Calculated properties

compound	symmetry	case	functional	remark	calculated minimum vertical band gap [eV]	measured
monoclinic diindium trioxide (In₂O₃)	C2/m	(100) in-plane biaxial strain of -1%	PBEsol	-	0.911	unstrained In2O3 (cubic bixbyite, Ia-3): band gap = 2.7 eV (single crystal, photoemission)
trigonal sodium lithium phosphide (NaLi₅P₂)	P3m1	-	PBEsol	-	1.631	-
cubic magnesium monoxide (MgO)	Fm3̄m	-	PBE	-	4.752	band gap = 7.8 eV (direct)
tetragonal sodium indium telluride (NaInTe₂)	I4/mcm	-	HSE06@PBE	-	1.420	-
Cd3F2Br4	I4/mmm	-	PBEsol	-	1.744	-
ZrTi3O8	Immm	-1% biaxial strain in the (001) plane	r2SCAN	-	2.563	-
monoclinic HfO2	P21/c	at 7.5 GPa	HSE06@PBE	-	6.307	HfO2 (monoclinic, P21/c) at ambient pressure: smallest direct gap = 5.61 eV (powder, 300 K, diffuse reflectance)
rhombohedral Cs₃LuCl₃Br₃	R3m	at p = 1.5 GPa	PBE0@PBE	-	6.533	-
orthorhombic scandium yttrium nitride (Sc₂YN₃)	Immm	-	r2SCAN	-	0.972	-
β-trisilicon tetranitride	P6₃/m	relaxed from P63	HSE06@PBE	-	6.032	Si3N4 (cubic spinel, Fd-3m): band gap = 4.8 eV (powder, soft X-ray absorption and emission spectroscopy)
monoclinic AlPS₂Te₂	C2	-	LDA	-	0.362	-
cubic thallium lead triiodide (TlPbI₃)	Pm3̄m	at p = 6 GPa	GW (G0W0 from PBE)	-	1.076	TlPbI3 (Cmcm) at ambient pressure: band gap = 2.3 eV
In5GaN6	P3m1	-3% uniaxial strain along [11-20]	HSE06	-	0.762	-
orthorhombic NaPF₄	Cmcm	-	PBEsol	-	3.747	-
α-gallium mononitride	-	under uniaxial strain of +0.5% in the [112̄0] direction	HSE06@PBE	-	3.177	unstrained GaN (wurtzite, P63mc): band gap = 3.4 eV (optical)
Cs2Pt3S2Se2	Fmm2	-3% uniaxial strain along [100]	HSE06@PBE	-	2.517	-
cubic potassium tantalum niobium oxide (K₂TaNbO₆)	Fm3̄m	-	HSE06	-	3.100	-
galena (lead monosulfide)	-	-	GW (G0W0 from PBE)	-	0.874	smallest direct gap = 0.41 eV (rocksalt, 300 K, direct)
trigonal gallium aluminum nitride (GaAlN₂)	P3m1	keeping the InAlN₂ lattice	LAK	-	2.274	-
trigonal tungsten molybdenum oxide (W₂MoO₆)	P3m1	-	GW (G0W0 from PBEsol)	-	2.049	-
hexagonal AlBNP	P6̄m2	-	PBEsol0	-	1.346	-
tin zinc selenide (SnZnSe₂)	-	two-dimensional crystal	PBEsol	-	1.314	-
tetragonal cesium niobium oxide (Cs₃NbO₈)	I4̄2m	-	HSE06@PBE	-	5.260	-
monoclinic SnGe₃SSe₃	Pm	at p = 4 GPa	GW (G0W0 from PBE)	-	0.978	-
ScInAlGaN4	Imma	+0.8% biaxial strain in the (010) plane	PBEsol	-	2.069	-
rhombohedral gallium aluminum oxide (GaAlO₃)	R3c	+1.5% biaxial strain parallel to (101̄0), zero out-of-plane strain	PBE0@PBE	-	6.145	GaAlO3 (alloy, R-3c): band gap = 6.45 eV (film, XPS energy-loss onset)
Ga2AlN3	Cc	-1% biaxial strain in the (001) plane	PBE	-	2.392	Ga2AlN3 (alloy, P63mc): band gap = 4.09 eV (film, photoluminescence peak)
trigonal Sn₃TiS₄Se₄	P3̄m1	-	rev-vdW-DF2	-	0.241	-
InGaN2	P3m1	at 4 GPa	WC	-	0.268	In0.5Ga0.5N (alloy, wurtzite, P63mc): band gap = 1.75 eV (film, 295 K, optical absorption)
orthorhombic sodium palladium arsenide (Na₂PdAs₂)	Cmcm	-	HSE06@PBE	doubtful: the step to a band edge, which was taken from another method's bands, may not hold here	1.155	-
cubic barium difluoride	Fm3̄m	-	PBE0@PBE	-	9.759	smallest direct gap = 11.0 eV (far-UV reflectance)
trigonal WMoSe₃Te	P3m1	under uniaxial strain of -2.4% in the [0001] direction	LDA	-	1.258	-